Simulation summary

ErI6In2K in R3, no. 146 by r2SCAN+rVV10 → mean atomic volume 44.0 Å3/atom
InMg3Ni4 in P4/mmm, no. 123 by DFT (r2SCAN) → mean atomic volume 14.1 Å3/atom
IrO3Rb in Cmcm, no. 63 by DFT (r2SCAN) → mean atomic volume 13.9 Å3/atom
Sm2Pd2Cd in P4/mbm by DFT (r2SCAN) → mean atomic volume 22.8 Å3/atom
Ca4Au2N in I4/mmm by DFT (r2SCAN) → mean atomic volume 24.1 Å3/atom
RuSSn in P21/c, no. 14 by DFT (r2SCAN) → mean atomic volume 18.9 Å3/atom
Ba2K2NpO6 in C2/m, no. 12 by r2SCAN+U → mean atomic volume 21.2 Å3/atom
F7Mn6O5 in Amm2, no. 38 by r2SCAN+U → mean atomic volume 11.4 Å3/atom
NaCu2HgF8 in I422 by DFT (r2SCAN) → mean atomic volume 12.4 Å3/atom
NiO9Rh2Sr3 in P-3m1, no. 164 by r2SCAN+U → mean atomic volume 12.1 Å3/atom
Li3Tl2 in R-3m, no. 166 by DFT (r2SCAN) → mean atomic volume 19.6 Å3/atom
CoO6OsPb in P312, no. 149 by r2SCAN+U → mean atomic volume 12.7 Å3/atom
Au5Mg6Zn in Immm, no. 71 by DFT (r2SCAN) → mean atomic volume 17.5 Å3/atom
Ag2O8Se2U in P21/c, no. 14 by DFT (r2SCAN) → mean atomic volume 15.7 Å3/atom
Y2AuAl in P4/mmm by DFT (r2SCAN) → mean atomic volume 23.5 Å3/atom
MnRuZr2 in Fm-3m, no. 225 by DFT (r2SCAN) → mean atomic volume 17.8 Å3/atom
BrIMn in P21/c, no. 14 by r2SCAN+U+rVV10 → mean atomic volume 30.9 Å3/atom
TlPrMo2O8 in Pbcn by DFT (r2SCAN) → mean atomic volume 16.8 Å3/atom
LaNi2Y3 in C2/m, no. 12 by DFT (r2SCAN) → mean atomic volume 26.2 Å3/atom
Hf2NiSi2 in C2/m by DFT (r2SCAN) → mean atomic volume 15.5 Å3/atom
C12H12N6O2 in P21/c, no. 14 by r2SCAN+rVV10 → mean atomic volume 9.1 Å3/atom
V7(PO4)6 in P-1 by r2SCAN+U → mean atomic volume 11.2 Å3/atom
F4LiTi in Cmmm, no. 65 by r2SCAN+U → mean atomic volume 11.1 Å3/atom
Sc2CoPt in Fm-3m by DFT (r2SCAN) → mean atomic volume 16.8 Å3/atom
nickel hydrazinium sulfate in P-1, no. 2 by r2SCAN+U+rVV10 → mean atomic volume 8.3 Å3/atom [measured: volume 8.51 Å³/atom (293 K, diffraction)]
As6LaY5 in C2/m, no. 12 by r2SCAN+rVV10 → mean atomic volume 25.3 Å3/atom
Nb2PtS2Se4 in C2/m, no. 12 by r2SCAN+rVV10 → mean atomic volume 21.5 Å3/atom
Y2FeRu3 in R-3m by DFT (r2SCAN) → mean atomic volume 17.4 Å3/atom
AuRhScZr in P4mm, no. 99 by DFT (r2SCAN) → mean atomic volume 18.3 Å3/atom
F6NaRb2W in Fm-3m, no. 225 by r2SCAN+U → mean atomic volume 16.1 Å3/atom
Ge3LaZn4 in P4/mmm, no. 123 by DFT (r2SCAN) → mean atomic volume 19.0 Å3/atom
CuCo2O4 in I41/amd by r2SCAN+U → mean atomic volume 9.2 Å3/atom